- monoclinic MoMn3As3 (space group P2/m, monoclinic): r2SCAN+rVV10 magnetization M 1.0 Bohr magnetons per atom
- orthorhombic bismuth sesquioxide (space group Ama2, orthorhombic): G₀W₀@r2SCAN (with r2SCAN's spin-orbit coupling added) calculated smallest direct gap from G0W0 with spin-orbit coupling 4.14 eV, calculated minimum direct gap minus fundamental gap from G0W0 with spin-orbit coupling 0.02 eV
- rhombohedral Fe2Al5Ge3 (space group R-3m, rhombohedral): r²SCAN volume 17 Å3/atom
- stannite copper magnesium tin sulfide, light: sun, lifetime: 1, gap: HSE06, bands: semilocal: a photovoltaic cell's simulation (drift-diffusion, with HSE06's gap and AMSET on r2SCAN's bands) power conversion efficiency (PCE) under sunlight 18.5 %, V_oc under sunlight 0.85 V, J_sc/P_in under sunlight 274 mA/W, FF (solar illumination) 80 %
- cubic CuV2Se4 (space group Fd-3m, cubic): r²SCAN magnetization M 0.4 Bohr magnetons per atom
- In5AsP4 (space group R3m): r2SCAN+rVV10 magnetization M 0.0 Bohr magnetons per atom
- trigonal SrSb2Te4 (space group P-3m1, trigonal): r²SCAN volume 35 Å3/atom
- wurtzite ZnTe (space group P63mc): HSE calculated bandgap energy 2.4 eV [lab value: ZnTe (P63mc): band gap = 2.3 eV (nanostructure, micro-photoluminescence of single nanowires at room temperature)]
- In3Ga2Sb5 (space group I4/mmm): r2SCAN+rVV10 volume 27 Å3/atom
- orthorhombic Ni2MnO4 (space group Imma, orthorhombic): r2SCAN+U mass per unit volume 5.77 g/cm^3, formation energy with respect to competing phases 156 meV per atom, density of states at the Fermi level 0.14 per eV per atom
- orthorhombic PtGeO3 (space group Pmma, orthorhombic): r²SCAN mass per unit volume 7.99 g/cm^3, formation energy with respect to competing phases 196 meV per atom, cohesive energy per atom 4.71 eV atom⁻¹
- monoclinic Cu2Hg2SiSe5 (space group C2, monoclinic): r2SCAN+rVV10 volume 23 Å3/atom
- orthorhombic GaSn2Sb (space group Pmm2, orthorhombic): r2SCAN+rVV10 mass per unit volume 5.63 g/cm^3, formation energy with respect to competing phases 25 meV per atom, cohesive energy per atom 3.27 eV atom⁻¹, density of states at the Fermi level 0.06 per eV per atom
- tetragonal RaTl2GePo4 (space group P-421c, tetragonal): r²SCAN mass per unit volume 8.27 g/cm^3, formation energy with respect to competing phases 15 meV per atom, cohesive energy per atom 2.82 eV atom⁻¹
- WRe3C4 (space group P-6m2): r²SCAN formation enthalpy 0.1 eV atom⁻¹
- triclinic MoNi3As3 (space group P1, triclinic): r2SCAN+rVV10 calculated bandgap energy 0.0 eV
- tetragonal molybdenum(II) oxide (space group I4/mmm, tetragonal): r²SCAN mass per unit volume 7.03 g/cm^3, formation energy with respect to competing phases 300 meV per atom, cohesive energy per atom 5.52 eV atom⁻¹
- rhombohedral dysprosium ferrite (space group R3c, rhombohedral): HSE (remark: 4f levels left out) calculated bandgap energy 4.0 eV [lab value: DyFeO3 (Pnma): band gap = 2.1 eV (nanostructure)]
- hexagonal Sc4Zr5S9 (space group P-6m2, hexagonal), (10-12) facet: r2SCAN+rVV10 E_surf 1.6 J/m^2
- trigonal ZnGa2ZrN4 (space group P3m1, trigonal), no spin: r²SCAN formation enthalpy -0.8 eV atom⁻¹
- trigonal YAg2ScO4 (space group P-3m1, trigonal): r²SCAN formation enthalpy -2.4 eV atom⁻¹
- orthorhombic Cu2BeO3 (space group Cmc21, orthorhombic): r2SCAN+U highest magnetic moment on any atom 0.65 Bohr magnetons, magnetization 0.00 T, energy by which FM order is favored over the best competing order -70 meV per magnetic atom
- monoclinic HfMo2O5 (space group Cc, monoclinic): r²SCAN magnetization M 0.0 Bohr magnetons per atom
- monoclinic germanium(IV) oxide (space group C2/m, monoclinic): r²SCAN formation enthalpy -1.7 eV atom⁻¹ [lab value: GeO2 (phase not stated): formation enthalpy = -580 kJ/mol (298 K)]